r2SCAN meta-GGA run on triclinic Ti3In2Se6 (No. 2) finished: maximum sphere-projected spin moment = 0.55 Bohr magnetons
r2SCAN meta-GGA run on orthorhombic Al5MgY6 (No. 65) finished: PDOS(EF) of yttrium 4d orbitals per eV per atom of Y = 0.53, PDOS(EF) of aluminum 3p orbitals per eV per atom of Al = 0.14
r2SCAN meta-GGA run on trigonal MgGeWO6 (No. 163) finished: energy offset between the first and second valence bands = 0.00 eV
r2SCAN meta-GGA run on Pd8PtSb2 (Immm) finished: density of states at the Fermi level = 0.53 per eV per atom
HSE06 hybrid DFT run on monoclinic Co5Na3O10 (No. 8) finished: maximum absolute local magnetic moment on Co (atomic-sphere integration) = 1.06 Bohr magnetons
r2SCAN meta-GGA run on LaRh2SnP (P4/nmm) finished: R(450 nm) = 44 %, R(550 nm) = 44 %, R(633 nm) = 47 %, R(650 nm) = 48 %
HSE06 hybrid DFT run on orthorhombic SnLiRb2As2 (No. 72) finished: theoretical SOC-corrected band gap = 0.00 eV
r²SCAN+rVV10 run on InMo3Se3 (P63/m) finished: density of states at the Fermi level = 0.015 per eV per atom
r²SCAN+rVV10 run on rhombohedral ZrNa2I6 (No. 148) finished: effective mass of holes in the a–b plane = 1.9 m₀, mh* along c = 0.39 m₀
r²SCAN shifted to the HSE06 gap+SOC run on Bi2ClF5 (Immm) finished: direct absorption edge (α = 1 μm⁻¹) = 4.10 eV, theoretical E_onset − Eg = 0.02 eV, direct absorption edge (α = 10 μm⁻¹) = 4.38 eV, direct absorption coefficient at 589 nm = 0.00 per μm, ideal solar cell efficiency η (thickness L = 0.5 μm, direct absorption) = 0.0 %
r2SCAN meta-GGA run on Hf5C4N (Immm) finished: unscreened Drude plasma frequency ħω_p = 4.55 eV, lowest of the three principal unscreened plasma energies = 3.93 eV, lowest plasmon energy = 21.75 eV, total solar absorptance of an opaque surface = 56 %, T_lum (film thickness 10 nm) = 39 %, width of the hyperbolic frequency range = 0.00 eV
r2SCAN meta-GGA run on NaZn(OH)3 (P42bc) finished: energy offset between the first and second valence bands = 0.00 eV
r²SCAN+U+rVV10 run on trigonal Mn3Na6Cl14 (No. 143) finished: density of states effective mass for electrons = 15 m₀, 300 K effective density of conduction-band states NC = 1.4e+21 cm^-3, energy of the next same-spin conduction band above the lowest conduction band = 0.00 eV, energy distance to the bottom of the conduction band of opposite spin = 1.77 eV, effective mass (holes) = 15 m₀, mdh* = 9.1 m₀
r2SCAN meta-GGA run on orthorhombic VTi2Si6 (No. 21) finished: imaginary part of the dielectric constant due to interband transitions at 0.5 eV = 42, imaginary part of the dielectric constant due to interband transitions at 0.75 eV = 28, imaginary part of the dielectric constant due to interband transitions at 1 eV = 25, imaginary part of the dielectric constant due to interband transitions at 1.25 eV = 23, imaginary part of the dielectric constant due to interband transitions at 1.5 eV = 21, imaginary part of the dielectric constant due to interband transitions at 2 eV = 18
r2SCAN meta-GGA run on tetragonal Ru5Sc4Y (No. 123) finished: wavelength at the reflectance minimum = 660 nm, R at the reflectance dip = 33 %
r²SCAN+SOC run on monoclinic TaYPb2O6 (No. 12) finished: SOC-induced valence-band spin splitting = 0.00 meV, valence-band spin-splitting constant = 0.00 eV Å, energy separation of the spin-split conduction bands = 0.00 meV, CB spin-splitting coefficient α = 0.00 eV Å
r2SCAN meta-GGA run on tetragonal GaFeHf2 (No. 123) finished: ⟨ε2^inter⟩ (800–2500 nm) = 31
r2SCAN meta-GGA run on MnFe14Co (Cmmm) finished: fractional change in magnetic moment per fractional change in volume = 0.38, bulk modulus −V(∂P/∂V) = 185 GPa
r2SCAN meta-GGA run on orthorhombic ZrSc2Se (No. 63) finished: heat of formation = -0.86 eV per atom
r2SCAN meta-GGA run on hexagonal AlNbTiC (No. 187) finished: bulk modulus B = 169 GPa; vs measured: AlNbTiC (alloy, P63/mmc): bulk modulus = 183 GPa (synchrotron XRD in diamond anvil cell)
r2SCAN meta-GGA run on tetragonal InZrHf2B (No. 123) finished: zz component of the Hf electric-field-gradient tensor in its principal axis system = -62.6 ×10²¹ V/m², quadrupole asymmetry parameter for hafnium = 0.02, unsigned quadrupole coupling constant (QCC) of Hf = 5100 MHz, highest Hf NQR frequency = 1093 MHz, zz component of the Zr electric-field-gradient tensor in its principal axis system = -25.1 ×10²¹ V/m², quadrupole asymmetry parameter for zirconium = 0.00
r²SCAN+rVV10 run on tetragonal GaNaTe2 (No. 140) finished: energy offset between the first and second valence bands = 0.21 eV
r²SCAN+U run on monoclinic PaNiSr2O6 (No. 12) finished: unsigned quadrupole coupling constant (QCC) of Ni = 10.7 MHz, highest Ni NQR frequency = 5.34 MHz
r2SCAN meta-GGA run on orthorhombic PdRh2Sc6 (No. 69) finished: volume per atom = 19.6 Å3/atom
r2SCAN meta-GGA run on rhombohedral PtY3Na3O8 (No. 166) finished: zz component of the Na electric-field-gradient tensor in its principal axis system = -0.71 ×10²¹ V/m², quadrupole asymmetry parameter for sodium = 0.15, unsigned quadrupole coupling constant (QCC) of Na = 1.78 MHz, highest Na NQR frequency = 0.892 MHz, zz component of the Y electric-field-gradient tensor in its principal axis system = 12.4 ×10²¹ V/m², quadrupole asymmetry parameter for yttrium = 0.07
r2SCAN meta-GGA run on monoclinic CuHf4Ge4 (No. 12) finished: volume per atom = 17.4 Å3/atom
r2SCAN meta-GGA run on orthorhombic Th4SeS3 (No. 65) finished: theoretical SOC-corrected band gap = 0.00 eV
r²SCAN+rVV10 run on orthorhombic NbAgCs2S4 (No. 70) finished: zz component of the Cs electric-field-gradient tensor in its principal axis system = 6.95 ×10²¹ V/m², quadrupole asymmetry parameter for cesium = 0.97, unsigned quadrupole coupling constant (QCC) of Cs = 0.576 MHz, highest Cs NQR frequency = 0.111 MHz, zz component of the Ag electric-field-gradient tensor in its principal axis system = -5.34 ×10²¹ V/m², quadrupole asymmetry parameter for silver = 0.20
r2SCAN meta-GGA run on rutile rhodium(IV) oxide finished: imaginary part of the dielectric constant due to interband transitions at 3 eV = 8.9, imaginary part of the dielectric constant due to interband transitions at 5 eV = 9.4
r²SCAN+U run on AlCrF6 (P-31c) finished: average Bader volume of Al = 3.0 Å³, average Bader volume of Cr = 7.4 Å³, average Bader volume of F = 12.3 Å³
r2SCAN meta-GGA run on orthorhombic NiLuGe (No. 62) finished: average Bader volume of Lu = 14.2 Å³, average Bader volume of Ni = 15.7 Å³, average Bader volume of Ge = 19.9 Å³
HSE06 hybrid DFT run on orthorhombic SrGeO2S (No. 63) finished: theoretical Eg = 4.21 eV